Crystal; Symmetry; Case; Method; Theoretical band gap [eV]; measured
AlIn₂PSb₂; #22; -; r2SCAN meta-GGA; 0.00; -
Ni₁₂Ta₂Si₇; #147; -; HSEsol; 0.00; -
SrAu2O2; I41/amd; -; HSE06 hybrid DFT; 2.42; -
PbRbCl₃; #148; -; r2SCAN+D3(BJ); 4.11; -
PtS; #84; -; CAM-B3LYP; 4.13; PtS (P42/mmc): band gap = 0.64 eV (thermal gap)
half-Heusler BiPtTb; -; -; HSE06 hybrid DFT; 0.00; -
La4AsSe7; P-4m2; on the lattice of La4AsTe7; HSE06 hybrid DFT; 0.00; -
SnCdAg₂Te₄; #121; uniaxially strained by +2% along [001]; M11; 4.50; -
Ni3Pd3AgBi; Amm2; no spin; GGA-PBEsol; 0.00; -
MoAs₂; #12; (010) biaxial strain, ε_∥ = +2%, ε_⊥ = 0; HSE06 hybrid DFT; 0.00; unstrained MoAs2 (C2/m): band gap = 0 eV (a metal, no gap)
Hg2PoTe; P4/mmm; +2% uniaxial strain along [110]; HSE06 hybrid DFT; 0.00; -
rhombohedral TaBiBa₂O₆; -; at 6 GPa; WC; 2.38; TaBiBa2O6 (R-3): band gap = 3.2 eV (film, 40 nm, optical absorption)
MnBaAs; #129; -; DFT-LDA; 0.00; -
LaIBr; #11; -; rev-vdW-DF2; 0.00; -
C₂₆H₁₂F₂N₂O₄; #14; at 2 GPa; DFT-LDA; 1.43; -
Ga₄InP₄Sb; #160; -; M06-HF; 4.99; -
Mn₄V₃Si; #47; -; DFT-LDA; 0.00; -
SnGe₄Te₅; #8; uniaxially strained by +1% along [100]; PBE0@PBE; 1.03; -
K₃NaAg₂SbBi; #1; -; MN12-SX; 1.43; -
AgNCO; Cmcm; at 8 GPa; N12-SX; 2.39; AgNCO (Cmcm) at ambient pressure: optical gap = 4.0 eV (optical)
Ni₃CoGeSi₃; #146; -3% (0001) biaxial strain; DFT-LDA; 0.00; -
InCd₂Ag₃Ba₃Ge₆; #22; sheared by +3.38% between the [010] and [100] axes; DFT-LDA; 0.00; -
GaCd₂CuS₄; #121; uniaxially strained by -1.5% along [001]; GLLB-SC; 2.04; -
Al₂CoIr₂FeNb₂; #115; -; r2SCAN meta-GGA; 0.00; -
Gd₂CN₂O₂; #164; -0.8% (0001) biaxial strain; r2SCAN meta-GGA; 3.97; -
Ga₂MgTe₄; #97; at 4 GPa; GGA-PBEsol; 0.00; -
Pd₅YSe; #123; uniaxially strained by +1.5% along [001]; HSE06 hybrid DFT; 0.00; -
Al₃Rh₃PtCo; #99; -; HSE06 hybrid DFT; 0.00; -
Ti₂LaLiO₆; #146; -; DD-RSH-CAM; 5.21; -
In2Ga3Al3As8; P3m1; -1.6% biaxial strain in the (10-10) plane; HSE06 hybrid DFT; 1.13; -
MnP-type WP; Pnma; -; HSEsol; 0.00; band gap = 0 eV (a metal, no gap)
MgPbP2; I-42d; +0.8% uniaxial strain along [001]; HSE06 hybrid DFT; 1.16; -